Simulation summary

Task: estimate the r2SCAN+rVV10 result for GeSiSe4 (P-42m) (orbitals: Ge Se Si).
Answer: calculated band gap of a free layer 0.73 eV

Q: What does r2SCAN+rVV10 give for RhCuAl$_{2}$ (Cmme)?
A: The net magnetic moment is 0.00 μB per atom.

Task: estimate the rev-vdW-DF2 result for Si15As16P2S15 (P1).
Answer: energy above competing phases 105 meV/atom

Q: What does r2SCAN meta-GGA give for Ta4Os4Ir4Zn3Al (P-43m)?
A: The formation energy is -0.49 eV per atom.

Task: estimate the r2SCAN meta-GGA result for an interstitial N atom (N$_{\mathrm{i}}$) in Ti$_{2}$Ni$_{3}$ (Cmcm).
Answer: change of the cell's net moment with one N atom added 0.00 μB

Q: What does r2SCAN+rVV10 give for BaIr$_{2}$GaAl (P4/nmm)?
A: The volume is 21.4 Å³ per atom.

Task: estimate the the study of a defect (r2SCAN, against HSE06's band edges) result for an interstitial H atom (H$_{\mathrm{i}}$) in CaSnTe$_{2}$ (P4/mmm).
Answer: defect's formation energy in mid-gap, under the growth that favours it 1.81 eV

Q: What does r2SCAN meta-GGA give for Re$_{27}$N$_{8}$ (P$\bar{6}$m2) (non-spin-polarized)?
A: The formation energy is -0.07 eV per atom.

Q: What does r2SCAN+rVV10 give for the SbI(20$\bar{3}$) surface (C2/m)?
A: The surface energy is 0.18 J/m².

Q: What does HSE06 hybrid DFT give for AlN (P42/mnm)?
A: The calculated band gap is 5.20 eV.
When AlN (wurtzite, P63mc) is measured, the band gap is 5.9 eV (300 K).

Q: What does r2SCAN+rVV10 give for Ba$_{24}$Th$_{7}$PaSbS$_{55}$ (Cm)?
A: The density is 4.70 g/cm³, the energy above competing phases is 34 meV/atom and the cohesive energy is 5.13 eV/atom.

Q: What does r2SCAN meta-GGA give for Sc$_{6}$TiNb$_{5}$O$_{24}$ (P$\bar{1}$)?
A: The bulk modulus is 173 GPa.

Task: estimate the RPBE result for Zr$_{6}$Os$_{4}$Hg$_{3}$ (I4/mmm) (compare: mixture).
Answer: volume in RPBE 19.97 Å³ per atom and formation energy in RPBE -0.294 eV per atom

Task: estimate the r2SCAN meta-GGA result for Na$_{2}$ZnGeTe$_{4}$ (I$\bar{4}$).
Answer: volume 33.6 Å³ per atom

Q: What does r2SCAN meta-GGA give for the monoclinic Sr₂IrSbO₆ (011) surface (#14)?
A: The surface energy is 1.10 J/m².

Q: What does HSE06 hybrid DFT give for Zn$_{4}$PS$_{2}$Cl (I$\bar{4}$2m)?
A: The formation energy is -0.80 eV per atom.

Task: estimate the r2SCAN+rVV10 result for a (1$\bar{1}$0) slab of (SF$_{6}$)(F$_{2}$) (P$\bar{1}$).
Answer: surface energy 0.08 J/m²

Q: What does HSE06 hybrid DFT give for Cu$_{4}$Mg$_{4}$NiO$_{9}$ (C2/m)?
A: The calculated least direct gap is 3.04 eV, the density is 5.31 g/cm³ and the energy above competing phases is 50 meV/atom.

Task: estimate the HSE06 hybrid DFT result for CsCuBeTe$_{2}$ (Pbcm).
Answer: calculated least direct gap 2.38 eV and calculated band gap with spin-orbit coupling 2.20 eV

Task: estimate the r2SCAN meta-GGA result for Nb2Si3As (Cmcm).
Answer: density 6.12 g/cm³, energy above competing phases 67 meV/atom, cohesive energy 5.47 eV/atom and states at Fermi level 0.29 per eV per atom

Q: What does r2SCAN meta-GGA give for AgGeF5 (C2/c)?
A: The formation energy is -2.25 eV per atom.

Q: What does r2SCAN meta-GGA give for Gd$_{24}$Ga$_{8}$O$_{47}$ (Pm)?
A: The formation energy is -3.33 eV per atom.

Task: estimate the r2SCAN meta-GGA result for ThTe$_{2}$ (Pnma).
Answer: shear modulus 20 GPa and Young's modulus 52 GPa

Task: estimate the HSE06 hybrid DFT result for Ba$_{3}$Ta$_{6}$Si$_{4}$O$_{26}$ (P$\bar{6}$2m).
Answer: calculated least direct gap 4.65 eV and calculated band gap with spin-orbit coupling 4.63 eV

Task: estimate the r2SCAN meta-GGA result for Ni$_{7}$Ir$_{3}$ (C2/m).
Answer: volume 11.8 Å³ per atom

Q: What does RPA, on RPBE's structures give for the Nb$_{7}$O$_{8}$(010) surface (Cmmm) (sites: 1)?
A: The adsorption energy of H in the RPA is 0.43 eV.

Q: What does r2SCAN meta-GGA give for KNbO2 (Cm)?
A: The shear modulus is 76 GPa and the Young's modulus is 188 GPa.

Task: estimate the HSE06 hybrid DFT result for YHf$_{2}$O$_{5}$Cl (P2$_{1}$/c).
Answer: calculated least direct gap 5.59 eV

Task: estimate the r2SCAN meta-GGA result for the (10-17) surface of CsDyTe2 (R-3m).
Answer: surface energy 0.30 J/m²

Task: estimate the HSE06 hybrid DFT result for In$_{2}$Ga$_{4}$S$_{9}$ (Cmc2$_{1}$).
Answer: calculated band gap 2.73 eV

Q: What does r2SCAN meta-GGA give for an interstitial H atom (H$_{\mathrm{i}}$) in ZrTi$_{2}$N$_{3}$ (P$\bar{3}$m1)?
A: The binding energy of one added H atom is -1.77 eV, the volume that one added H atom takes up is 2.8 Å³ and the change of the cell's net moment with one H atom added is 0.00 μB.

Q: What does revTPSS give for ramsdellite-type TiO$_{2}$?
A: The volume is 11.5 Å³ per atom.
In the lab, it shows a volume of 11.43 Å³/atom (diffraction).